First-principles data

HgMnS2 (P3m1) by r2SCAN (remark: not the ground state) => magnetic moment 1.2 μB/atom
Co3PdMn2 (P3m1) by PBEsol => magnetic moment 0.9 μB/atom
L21 MnNi2Si by PBE => magnetic moment 1.0 μB/atom
CsCl-type HgMn, +1% strain along [001], no Poisson relaxation by PBEsol => magnetic moment 0.0 μB/atom
C6Ni20Sn3 (Fm-3m) by PBE => magnetic moment 0.0 μB/atom
Ni (Fm-3m), spins ferromagnetic by PBE => magnetic moment 0.7 μB/atom; vs expt.: Ni (Fm-3m): saturation moment per atom 0.6 μB (bulk)
MnFe3 (P4/mmm) by LDA => magnetic moment 1.7 μB/atom
EuSnN2 (P3m1) by PBEsol => magnetic moment 1.7 μB/atom
L10 FePd (P4/mmm) by LDA => magnetic moment 1.6 μB/atom; vs expt.: Fe0.5Pd0.5 (alloy, Fm-3m): saturation moment per atom 1.586 μB
Ni2O9SrTa2 (Cmc21) by r2SCAN => magnetic moment 0.2 μB/atom
IMgPV (P4/mmm) by revPBE => magnetic moment 0.0 μB/atom
CrHfO6Sr2 (Fm-3m) by LDA => magnetic moment 0.2 μB/atom